Simulation summary

Crystal, Space group, Case, observed, Method, Remark, Result
GePb5Se6, "C2/m, monoclinic", -, -, r²SCAN, -, calculated smallest direct gap 0.532 eV
CaMg2Se3, "Immm, orthorhombic", -, -, HSE06, -, volume 22.3 Å³/atom
NaLiCuPS4, I-4, -, -, PBEsol, -, bulk modulus 42 GPa
GeLu3Se2, "Immm, orthorhombic", -, -, PBEsol, -, elastic Debye temperature 280.4 K
BiGa3P2, "P3m1, trigonal", -, -, PET-OMAD-S (machine-learned potential), -, volume 23.4 Å³/atom
fergusonite LaNbO4, "C2/c, monoclinic", -, "optical gap = 4.35 eV (from a fit that allows for excitons, at an unstated temperature, by diffuse reflectance, on a powder)", rMGGAC, -, calculated smallest direct gap 4.393 eV
Al2MoNi3, "P4/mmm, tetragonal", -, -, HSE06, -, calculated band gap 0.00 eV
zincblende CdTe, -, "+1% [111] uniaxial strain, lateral dimensions fixed", "unstrained CdTe (zinc blende, F-43m): band gap = 1.5 eV", r²SCAN, -, calculated band gap 1.11 eV
Lu2NbO8Ta, "I-4, tetragonal", -, -, PBEsol, -, energy of formation -3.24 eV/atom
NiAs-type IrSn, "P63/mmc, hexagonal", "+1.5% biaxial strain in (11-20), no Poisson relaxation", -, SOGGA, -, "density of states within about 0.2 eV of the Fermi level 0.397 states/eV per atom; mean Fermi velocity 7.718 10⁵ m/s; energy relative to the unstrained cell 10.53 meV/atom; mean in-plane stress, positive in tension 5.720 GPa"
Ag7Sn, Fm-3m, -, -, WC, -, density of states within about 0.2 eV of the Fermi level 0.257 states/eV per atom
OCl2, I41/amd, -, -, r2SCAN+D3(BJ), -, volume 21.6 Å³/atom
Bi2SSe2, "R-3m, rhombohedral", -, -, rVV10, without LO-TO splitting, top optical phonon 204 cm-1
OsPTa, "P-62m, hexagonal", -, -, PBEsol, -, bulk modulus 296 GPa
Fe3NiZr8, "P422, tetragonal", -, -, WC, doubtful: it includes the strain energy of another functional's geometry, energy of mixing from Zr2Ni and Zr2Fe in the I4/mcm structure 6.736 meV/atom
CrNi2Pd, P4/mmm, -, -, r²SCAN, -, volume 12.3 Å³/atom
GeS2Sr, "R-3m, rhombohedral", -, -, HSE06, -, calculated band gap 2.35 eV
CaCsP, "P-62m, hexagonal", -, -, PET-MAD-S 1.6+D3(BJ) (machine-learned potential), -, volume 32.1 Å³/atom
MgCd2Sc6Zn3, Cmmm, -, -, HSE06, -, energy of formation -0.32 eV/atom
GaPt3, "R-3m, rhombohedral", -, GaPt3 (P4/mbm): volume = 14.76 Å³/atom (diffraction), HSE06, -, volume 14.8 Å³/atom
L12 Rh3Ti, -, under uniaxial strain of -3% in the [111] direction, "unstrained Rh3Ti (Pm-3m): band gap = 0 eV (a metal, no gap)", LDA (VWN), -, calculated band gap 0.00 eV
FrRbAg2Te2, P-3m1, -, -, HSE06, -, calculated band gap 1.20 eV
Mg2O3Sr, "P-3m1, trigonal", -, -, r²SCAN, -, hole mass (harmonic mean over directions) 0.871 m_e; shear modulus (Hill average) 79.86 GPa; Young's modulus (Hill average) 199.1 GPa; elastic constant C11 220.3 GPa; elastic constant C12 90.03 GPa
Co2GaTa, "Fm-3m, cubic", -1.2% (001) biaxial strain, -, PET-OMat-S (machine-learned potential), -, "energy relative to the unstrained cell 2.459 meV/atom; mean in-plane stress, positive in tension -2.059 GPa"
NiAs-type BiRh, -, -, -, PBEsol, -, elastic Debye temperature 238.3 K
C3Nb2TaTi, "R3m, rhombohedral", -, -, PBEsol, -, energy of formation -0.68 eV/atom
Cu4Ni, "C2/m, monoclinic", -, -, PBEsol, doubtful: it relaxed to a cell whose proportions differ from the given one's by over 8%, "resistivity times mean free path, ρλ (along c) 7.884 10⁻¹⁶ Ω m²"
AuPdPt4, "P2/m, monoclinic", -, -, MACE-MPA-0 (machine-learned potential), -, highest zone-centre vibration of the computed cell 185.8 cm⁻¹; energy of mixing from Pt2Pd and Pt2Au in the I4/mmm structure -3.701 meV/atom
CSi, "Imm2, orthorhombic", -1.6% (100) biaxial strain, "unstrained CSi (moissanite (hexagonal), P63mc): density = 3.2 g/cm³", r²SCAN, -, lattice constant a 3.106 Å; lattice constant b 9.238 Å; lattice constant c 4.428 Å; density 3.144 g/cm³; mean distance to the nearest neighbour 1.746 Å; shortest distance from Si to its first shell of neighbours 1.890 Å
Mo3PtSe8, R-3, -, -, HSE06, -, calculated band gap 0.00 eV
HfZrTiMnAl3, P3m1, -, -, HSE06, doubtful, net moment 0.32 μB/atom
BaInPtSn2, "Imm2, orthorhombic", -0.8% (001) biaxial strain, -, rev-vdW-DF2, -, volume 28.0 Å³/atom